Simulation summary

We ran DFT-PBEsol on a film with its surfaces parallel to the (010) planes of Nb₂As₃P (thickness ≈ 8 Å, indices referred to the ordered cell, Sb substituted for the outermost As) and found that its mean distance to the nearest neighbour is 2.552 Å and its height between the outermost atoms is 8.010 Å. We ran vdW-DF-cx on the fcc Pd(001) surface (5.9 Å thick film) and found that its surface energy is 2.11 J/m2. As measured, Pd (fcc, Fm-3m) has a mean surface energy of 2.1 J/m². When a film with its surfaces parallel to the (010) planes of Ta₂O₅ (approximately 13 Å thick, with S on the outermost O sites) is calculated with DFT (LDA), the work function is 4.57 eV. When AlIn₃Sb₃As in #160 is calculated with DFT-PBEsol, the shear modulus (Hill average) is 22.22 GPa, the Young's modulus (Hill average) is 57.53 GPa, the highest zone-centre vibration of the computed cell is 303.6 cm⁻¹, the energy of mixing from AlIn3As4 and AlIn3Sb4 in the P-43m structure is 16.31 meV/atom, the Poisson's ratio (Hill average) is 0.295 and the Vickers hardness (empirical estimate) is 3.355 GPa. We ran DFT-r2SCAN on La₃GaBr₃ in #221 and found that its formation energy is -1.72 eV/atom. When YSc₂AlN₄ in #65 is calculated with DFT-PBE (remark: doubtful: the cell and its end members may not have kept one structure), the energy of mixing from YSc3N4 and YAl3N4 in the Cmmm structure is 24.68 meV/atom. We ran DFT-PBE on an O substitutional on N (O_N) in Sr₂NBr in #166 (site fraction 1/7) (remark: doubtful) and found that its net spin moment of the cell is 0.107 μB and its largest spin moment on one atom is 0.003 μB. When In₄GaSb₅ in #44 is calculated with DFT (LDA), the formation energy is -0.11 eV/atom. We ran DFT-PBE on BaSrH₃NO₆ in #174 and found that its volume is 12.7 Å³/atom. When a S substitutional on N (S_N) in Ga₂NP in #115 (site fraction 1/8) is calculated with PBE+D3 (remark: doubtful: it includes the strain energy of another functional's geometry), the substitution energy is -1.03 eV. We ran DFT-r2SCAN on FeB in #62 and found that its density of states within about 0.2 eV of the Fermi level is 0.604 states/eV per atom, its spin polarisation near the Fermi level is -32.30 % and its largest spin moment on one atom is 1.901 μB. Experimentally, FeB (Pnma) has an ordered moment of 1.1 μB (for Fe, 4 K, magnetisation). We ran DFT-HSE06 on a neutral In vacancy in beta-InSe in P63/mmc (32-atom cell) (remark: doubtful) and found that its net spin moment of the cell is 0.500 μB and its largest spin moment on one atom is 0.035 μB.